Calculations on SrCa2Cl6 [P-62m] with HSE06 yield a density of 2.918 g cm⁻³, an average nearest-neighbor distance of 2.887 Å, an a-axis length of 7.466 Å, a c of 4.485 Å and a mean first-shell distance at the Cl site of 3.278 Å.
With r2SCAN, we obtain for InGaScAsS3 [Cm] a density of 3.588 g cm⁻³, an average nearest-neighbor distance of 2.353 Å, a unit-cell parameter b of 3.983 Å, a c of 6.793 Å, a β (conventional cell) of 99.78 ° and an average nearest-neighbor distance around Ga (CN = 4) of 2.369 Å.
With r2SCAN, we obtain for HgCs2Cl [Cmcm] a density of 4.388 g cm⁻³, an average nearest-neighbor distance of 3.348 Å, an a-axis length of 5.035 Å, a unit-cell parameter b of 29.57 Å, a c of 5.102 Å and an average nearest-neighbor distance at the 6-coordinate Cl site of 3.552 Å.
With r2SCAN, we obtain for In3B4P4As3 [R3m] a density of 4.851 g cm⁻³, an average nearest-neighbor distance of 2.179 Å, an a-axis length of 3.427 Å, a c of 74.33 Å and an average nearest-neighbor distance at the 4-coordinate B site of 2.065 Å.
Calculations on RuV5Si2 [P-4m2] with r2SCAN yield a density of 6.740 g cm⁻³, an average nearest-neighbor distance of 2.390 Å, an a-axis length of 4.644 Å, a c of 4.706 Å and an average nearest-neighbor distance at the 12-coordinate Si site of 2.608 Å.
Calculations on In2YCsBr6 [R3] with HSE06 yield a density of 3.622 g cm⁻³, an average nearest-neighbor distance of 2.975 Å, an a-axis length of 8.277 Å, a c of 21.58 Å and an average nearest-neighbor distance at the 6-coordinate Y site of 2.813 Å.
Calculations on TiY2CaO6 [R3] with r2SCAN yield a density of 4.563 g cm⁻³, an average nearest-neighbor distance of 2.063 Å, an a-axis length of 5.595 Å, a c of 14.57 Å and an average nearest-neighbor distance at the 6-coordinate Y site of 2.287 Å.
Calculations on TaInSr2O6 [C2/m] with PBEsol yield a density of 7.069 g cm⁻³, an average nearest-neighbor distance of 2.098 Å, an a-axis length of 9.885 Å, a unit-cell parameter b of 5.728 Å, a c of 5.767 Å and a β (conventional cell) of 125.3 °.
With PBEsol, we obtain for Sn2ZnLa3 [P4/mmm] a density of 7.232 g cm⁻³, an average nearest-neighbor distance of 3.297 Å, an a-axis length of 3.566 Å, a c of 12.99 Å and an average nearest-neighbor distance at the 14-coordinate Sn site of 3.574 Å.
With PBEsol, we obtain for In2SbAs [P4/mmm] a density of 7.044 g cm⁻³, an average nearest-neighbor distance of 2.928 Å, an average nearest-neighbor distance around As (CN = 6) of 2.929 Å and an average nearest-neighbor distance around Sb (CN = 6) of 2.929 Å.
Measurements on MgI2 (P-3m1) find a density of 4.43 g/cm³ (298 K). Calculations on MgI2 [P63mc] with r2SCAN+D3(BJ) yield a density of 4.484 g cm⁻³, an average nearest-neighbor distance of 2.917 Å, an a-axis length of 4.149 Å, a c of 13.81 Å and an average nearest-neighbor distance at the 3-coordinate I site of 2.917 Å.
With PBEsol, we obtain for HgLi2I4 [P-42m] a density of 4.860 g cm⁻³, an average nearest-neighbor distance of 2.748 Å, an a-axis length of 6.314 Å, a c of 6.188 Å and an average nearest-neighbor distance at the 4-coordinate Li site of 2.736 Å.
Calculations on In2Mg2Ag2TeSe5 [P1] with r2SCAN yield a density of 4.926 g cm⁻³, an average nearest-neighbor distance of 2.593 Å, an a-axis length of 7.461 Å, a unit-cell parameter b of 7.484 Å, a c of 7.509 Å and an average nearest-neighbor distance at the 4-coordinate Mg site of 2.623 Å.
With HSE06, we obtain for PbSiO4 [P2221] a density of 4.479 g cm⁻³, an average nearest-neighbor distance of 1.760 Å, an a-axis length of 5.284 Å, a unit-cell parameter b of 8.562 Å, a c of 4.905 Å and an average nearest-neighbor distance at the 4-coordinate Pb site of 2.031 Å.
In experiments on GaCuS2 (I-42d), the density is 4.35 g/cm³ (chalcopyrite) and a = 5.36 Å (298 K). Calculations on chalcopyrite GaCuS2 with r2SCAN yield a density of 4.406 g cm⁻³, an average nearest-neighbor distance of 2.295 Å, an a-axis length of 5.321 Å, a c of 10.51 Å and an average nearest-neighbor distance around Ga (CN = 4) of 2.294 Å.
With r2SCAN, we obtain for Heusler MgInPd2 a density of 8.809 g cm⁻³, an average nearest-neighbor distance of 2.783 Å, an a-axis length of 6.426 Å and an average nearest-neighbor distance at the 8-coordinate Mg site of 2.783 Å.
With HSE06, we obtain for Ti2GeO6 [P-31m] a density of 5.043 g cm⁻³, an average nearest-neighbor distance of 1.928 Å, an a-axis length of 4.881 Å, a c of 4.219 Å and an average nearest-neighbor distance at the 6-coordinate Ge site of 1.924 Å.
With HSE06, we obtain for MnFrBr2Cl [Cmcm] (remark: not the ground state) a density of 4.590 g cm⁻³, an average nearest-neighbor distance of 2.867 Å, an a-axis length of 7.801 Å, a unit-cell parameter b of 13.45 Å, a c of 6.527 Å and an average nearest-neighbor distance around Cl (CN = 2) of 2.521 Å.
Experimentally, CoPdO2 (R-3m) has a = 2.83, c = 17.73 Å (3R delafossite, 300 K). With r2SCAN, we obtain for delafossite CoPdO2 [R-3m] a density of 8.013 g cm⁻³, an average nearest-neighbor distance of 1.919 Å, an a-axis length of 2.825 Å, a c of 17.75 Å and an average nearest-neighbor distance at the 2-coordinate Pd site of 1.999 Å.
With r2SCAN, we obtain for MnCrNb2 [Fm-3m] (+2% [001] uniaxial strain) a density of 8.335 g cm⁻³, an average nearest-neighbor distance of 2.666 Å, a shortest bond length from Cr to its first coordination sphere of 2.666 Å, a distance from chromium to the furthest atom in its first coordination sphere of 2.666 Å and an avg. transverse strain ε_T of -0.462 %.
With r2SCAN, we obtain for AlBiS3 [P21/m] a density of 4.659 g cm⁻³, an average nearest-neighbor distance of 2.471 Å, an a-axis length of 6.023 Å, a unit-cell parameter b of 3.656 Å, a c of 10.99 Å and a β (conventional cell) of 102.0 °.
Experimentally, TiN (cubic (fcc), Fm-3m) has a density of 5.4 g/cm³. Calculations on TiN [Pm-3m] with r2SCAN yield a density of 4.414 g cm⁻³, an average nearest-neighbor distance of 2.059 Å, an a-axis length of 4.118 Å and an average nearest-neighbor distance at the 4-coordinate Ti site of 2.059 Å.
As measured, unstrained BAs (zincblende, F-43m) has a density of 5.22 g/cm³ (300 K). Calculations on cubic BAs (-3% [001] uniaxial strain) with HSE06 yield a density of 5.335 g cm⁻³, an average nearest-neighbor distance of 2.055 Å, a shortest bond length from As to its first coordination sphere of 2.055 Å, a distance from arsenic to the furthest atom in its first coordination sphere of 2.055 Å and an avg. transverse strain ε_T of 0.641 %.
Experimentally, Rh (fcc, Fm-3m) has a density of 12420 kg/m³. With r2SCAN, we obtain for Rh [I4/mmm] a density of 12.11 g cm⁻³, an average nearest-neighbor distance of 2.659 Å, an a-axis length of 3.258 Å, a c of 2.659 Å and an average nearest-neighbor distance at the 10-coordinate Rh site of 2.660 Å.
With r2SCAN, we obtain for W3Zr2N5 [P-6m2] a density of 12.18 g cm⁻³, an average nearest-neighbor distance of 2.191 Å, an a-axis length of 2.935 Å, a c of 14.70 Å and an average nearest-neighbor distance at the 6-coordinate Zr site of 2.378 Å.
With r2SCAN, we obtain for Ga2Pt2CaSr [P-3m1] a density of 8.139 g cm⁻³, an average nearest-neighbor distance of 2.755 Å, an a-axis length of 4.351 Å, a c of 8.180 Å and an average nearest-neighbor distance at the 12-coordinate Ca site of 3.123 Å.
With r2SCAN, we obtain for PbSn2Ba6Ge3 [C2] a density of 5.565 g cm⁻³, an average nearest-neighbor distance of 3.197 Å, an a-axis length of 10.53 Å, a unit-cell parameter b of 12.34 Å, a c of 6.958 Å and a β (conventional cell) of 101.1 °.
Calculations on Zn2BaGeAs [I4mm] with PBEsol yield a density of 6.411 g cm⁻³, an average nearest-neighbor distance of 2.719 Å, an a-axis length of 4.275 Å, a c of 11.78 Å and an average nearest-neighbor distance at the 5-coordinate As site of 2.703 Å.
With r2SCAN, we obtain for Al5Ga2N7 [R3m] a density of 4.128 g cm⁻³, an average nearest-neighbor distance of 1.899 Å, an a-axis length of 3.116 Å, a c of 53.45 Å and an average nearest-neighbor distance at the 4-coordinate N site of 1.909 Å.
Calculations on AlKO2 [C2] with PBEsol yield a density of 2.132 g cm⁻³, an average nearest-neighbor distance of 1.995 Å, an a-axis length of 11.32 Å, a unit-cell parameter b of 5.937 Å, a c of 4.963 Å and a β (conventional cell) of 113.7 °.
With r2SCAN, we obtain for Na2Pt [Fm-3m] a density of 5.287 g cm⁻³, an average nearest-neighbor distance of 2.908 Å, an a-axis length of 6.715 Å and an average nearest-neighbor distance at the 4-coordinate Na site of 2.908 Å.
Experiment gives Ta2Se (P4/nmm) a = 3.375, c = 9.832 Å (diffraction). Calculations on Ta2Se [P4/nmm] with r2SCAN yield a density of 12.50 g cm⁻³, an average nearest-neighbor distance of 2.732 Å, an a-axis length of 3.375 Å, a c of 10.29 Å and an average nearest-neighbor distance at the 10-coordinate Ta site of 2.885 Å.